- alpha-Zr: DFT-r2SCAN DOS within ~0.4 eV of E_F 1.041 states/eV per atom
- Bi2InSbTe6 (space group Cm), neutral Te-on-Bi antisite (site 1 of 2), 30-atom cell, from the pure elements: PBE+D3(BJ) defect formation energy 1.0 eV
- rhombohedral AuMg₅ (101̄0) (space group R32), thickness t = 4.6 Å: PET-MAD-S 1.6 (machine-learned potential) specific surface energy 0.8 J/m²
- orthorhombic Al₃Ti (space group Cmmm), neutral Al_{Ti} center, supercell size: 36 atoms, chemical potential limit: Ti-rich: DFT-PBEsol defect formation energy 1.4 eV
- hexagonal diamond Si (space group P63/mmc): PBE0@PBE computed E_gap 1.6 eV; vs expt.: band gap 1.2 eV (4-layer polytype, optical transmission)
- rhombohedral ordered Ba₀.₅Sr₀.₅TiO₃ (space group R3m), Bi_{Ti} center (site 2 of 2), dopant: Bi, 25%: DFT-PBEsol a 5.698 Å, c-axis length 14.16 Å, ⟨d_NN⟩ (dopant site, 6-fold coordination) 2.200 Å, volumetric strain based on volume per atom 7.510 %
- Ta₂C, (112̄0) surface slab, about 8 Å thick, with hafnium in place of the outermost tantalum: DFT (LDA) E_vac − E_F 3.5 eV
- orthorhombic ordered InTe₀.₅Se₀.₅ (space group Pmn2₁): PBEsol+D3(BJ) (remark: doubtful: it includes the strain energy of another functional's geometry) enthalpy of formation -0.3 eV atom⁻¹
- monoclinic ordered Zr₀.₅Ti₀.₅VCo₂Si₂ (space group Pm): DFT-PBE enthalpy of formation -0.7 eV atom⁻¹
- orthorhombic PtHfGe₂ (100) (space group Pmn2₁), thickness t = 5.7 Å: DFT-PBEsol E_vac − E_F 4.4 eV
- trigonal NbLiO₃ (112̄0), thickness t = 10.1 Å: DFT (LDA) specific surface energy 1.4 J/m²
- wurtzite InN (space group P63mc): MACE-MPA-0 (machine-learned potential) atomic volume 16 A^3/atom; vs expt.: volume 15.39 Å³/atom (diffraction)